DFT results

According to DFT-r2SCAN, PaMnSi2 [Pnma] has a volume of 16.9 Å³/atom.
According to DFT-r2SCAN, the (102) surface of Er2SbSe [Pmmn] has a surface energy of 0.55 J/m2.
At the DFT-r2SCAN level, CaAg6Ga2 [P4/mmm, #123] shows a volume of 18.9 Å³/atom.
According to DD-r²SCANH with spin-orbit coupling, MgTa2O6 [Pbcn, #60] has a calculated band gap of 6.78 eV. In the lab, MgTa2O6 (P42/mnm) shows an optical gap of 4.28 eV (at an unstated temperature, from the absorption edge in transmission, on a single crystal).
According to r²SCAN+rVV10, the (110) surface of Cu2In2Te3S [C2] (remark: may be polar) has a surface energy of 0.62 J/m2.
At the HSE06+D3 level, stannite Cu2HgSnTe4 shows a calculated band gap of 0.53 eV.
According to DFT-r2SCAN, the (310) surface of KAg2In3 [Cmcm] has a surface energy of 0.54 J/m2.
According to DFT-HSE06, Bi4O7 [P-1] has a calculated least direct gap of 2.54 eV, a calculated band gap with spin-orbit coupling of 2.34 eV, a density of 9.12 g/cm³ and an energy above competing phases of 4 meV/atom. When Bi4O7 (P-1) is measured, the band gap is 1.89 eV (optical gap quoted from earlier work).
At the DFT-r2SCAN level, CaPd2As2 [I4/mmm, #139] shows a shear modulus of 30 GPa and a Young's modulus of 82 GPa.
At the DFT-PBEsol level, Cr2GaC MAX phase shows a formation energy of -0.20 eV/atom.
At the RPBE level, the Pt2InTe3(0001) surface [P-3m1, #164] (remark: relaxed again to a c axis 11% longer than its try's) shows an adsorption energy of O by RPBE of 2.393 eV, an adsorption energy of OOH by RPBE of 3.97 eV and an adsorption energy of O less that of OOH by RPBE of -1.57 eV.
At the r²SCANh level, Bi7Ti16SbO44 [P1, #1] shows a volume of 12.1 Å³/atom.
At the DFT-r2SCAN level, Sc5Rh4Ag [P4/mmm, #123] shows a volume of 17.2 Å³/atom.
At the r²SCAN+U level, Sr23CdNi24O72 [Cm, #8] shows a magnetic moment of 0.00 μB/atom.
According to the study of a defect (r²SCAN, along one configuration coordinate), a B_C center in Al4C2SeS [I-4, #82] has a defect's Huang-Rhys factor of 8.2 and a room-temperature width of the acceptor's emission band of 0.40 eV.
At the r²SCAN, Reuss's bound at 300 K level, rock-salt ZrN [Fm-3m] shows a Reuss bulk modulus at 300 K by r2SCAN of 253.8 GPa. In the lab, it shows a bulk modulus of 248 GPa.
At the DFT-HSE06 level, Ba2InNbO6 [Fm-3m] shows a calculated least direct gap of 5.25 eV, a density of 6.76 g/cm³ and an energy above competing phases of -55 meV/atom.
According to DFT-r2SCAN, a N_i center in Pt5Te4 [P21/c, #14] has a binding energy of one added N atom of -3.35 eV, a volume that one added N atom takes up of 12.4 Å³ and a change of the cell's net moment with one N atom added of 0.00 μB.
According to r²SCAN, against HSE06's band edges, Sr on Ce's site in CeHf3O8 [P1] has a defect's acceptor level, above the valence-band top of 0.86 eV and a defect's deepest level, from the nearer band edge of 1.02 eV.
According to DFT-HSE06, NaNbS2 [P63/mmc, #194] has a calculated band gap of 1.12 eV.
According to the study of doping limits (r²SCAN, against HSE06's band edges), rhombohedral Al4C3 has a n-type doping limit below the conduction-band bottom of -0.15 eV, a p-type doping limit above the valence-band top of 0.10 eV and a higher doping limit of 0.10 eV.
According to DFT-r2SCAN, the Mg2ZrIr3(132) surface [Cmmm, #65] has a work function of 4.36 eV.
According to DFT-r2SCAN, the Cu2InO4(112) surface [I41/a, #88] (remark: may be polar) has a surface energy of 1.43 J/m2.
At the DFT-r2SCAN level, YCoBN [P4/nmm] shows a formation energy of -1.15 eV/atom.
At the DFT-r2SCAN level, the HfZrCuSi4(170) surface [Cmcm, #63] shows a work function of 4.36 eV.
According to DFT-r2SCAN, the Nb7IrGa24(211) surface [P4/mmm, #123] has a surface energy of 1.29 J/m2.
According to DFT-r2SCAN, Co3Ge2 [R-3m, #166] has a largest atomic moment of 1.14 μB, a magnetisation of 0.00 T, a size of the spin polarisation at Fermi level of 0.00 % and a lead of parallel spins over the best other order of -28 meV per magnetic atom.
At the r²SCAN+rVV10 level, a C_i center in ordered ZnTe0.5Se0.5 [P-4m2, #115] shows a binding energy of one added C atom of -4.74 eV, a volume that one added C atom takes up of 13.7 Å³ and a change of the cell's net moment with one C atom added of 0.00 μB.
According to DFT-r2SCAN, the (111) surface of ceria (CeO2) [Fm-3m] has an ionization potential of 6.57 eV. When CeO2 (Fm-3m) is measured, the ionisation energy is 7.55 eV (film, (111) face, photoelectron spectroscopy).
According to DFT-HSE06, CuZn3InS5 [P1, #1] has a calculated band gap of 2.18 eV.
At the G0W0@r²SCAN level, AlSbO4 [Pbcn, #60] shows a calculated excess of the least direct gap over the band gap by G0W0, before the exciton of 0.00 eV.
According to DFT-r2SCAN, BaYb2O4 [Pnma, #62] has a volume of 15.0 Å³/atom.